* KSnFI2 [P21/m], +1.5% biaxial strain in the (001) plane: r2SCAN+D3(BJ) maximum first-shell bond length around iodine 3.199 angstrom, strain perpendicular to the (001) plane -1.453 %
* MgZn6In [P-6m2], in the MgCu6In lattice: HSE06 calculated energy band gap 0.00 eV
* 2H-Ge, under uniaxial strain of +2% in the [1-100] direction, other dimensions fixed: vdW-DF3-opt2 (remark: without LO-TO splitting) maximum zone-center phonon frequency (no LO-TO splitting) 282 cm⁻¹; vs observed: unstrained Ge (4-layer polytype, P63/mmc): highest zone-centre phonon 299 cm⁻¹ (powder, Raman)
* Pd5In [P-62m]: vdW-DF3-opt1 electronic density of states near the Fermi level (within about 0.2 eV) 0.804 states/eV per atom
* Ti5Ir [P4/mmm]: PBEsol lowest zone-centre optic mode frequency (negative when imaginary) 105.6 cm⁻¹
* MgZn5S6 [Pmm2]: PBEsol me* 0.18 m₀
* Fe2Zn2Ge [P-3m1]: AM05 total magnetic moment per atom 0.79 μ_B/atom
* Cd4Hg3S6Se [R3m], at 4 gigapascals: PBEsol volume 24.0 A^3/atom
* CaBiBO4 [C2/m]: M05-2X calculated direct gap Eg,dir 8.043 eV
* Rb2LiAlF6 [P-3m1], -3% biaxial strain in the (11-20) plane: HSE06 calculated direct gap Eg,dir 9.410 eV, strain energy 6.100 meV per atom, mean in-plane stress σ∥ (positive = tensile) -2.277 GPa
* Be2Mg2Se3Te [R3m], uniaxial [1-100] strain of +1%: PBEsol volume 22.8 A^3/atom
* H2SeCl [P1], at 4 gigapascals: HSE06+D3(BJ) calculated direct gap Eg,dir 3.666 eV
* CaAl2C2 [P-3m1], -3.6% biaxial strain parallel to (0001), zero out-of-plane strain: rSCAN calculated direct gap Eg,dir 2.200 eV
* wurtzite CdTe [P63mc], +4.5% [11-20]/[1-100] shear strain: PET-OMat-S (machine-learned potential) strain energy 2.727 meV per atom, stress in shear 0.522 GPa
* ordered Ge0.5Si5.5C [R3m]: SevenNet-0 (machine-learned potential) formation energy from the elements 0.23 eV/atom
* HgZn3SeTe3 [Pmm2], +3.38% [100]/[010] shear strain: r2SCAN lowest zone-centre optic mode frequency (negative when imaginary) 27.17 cm⁻¹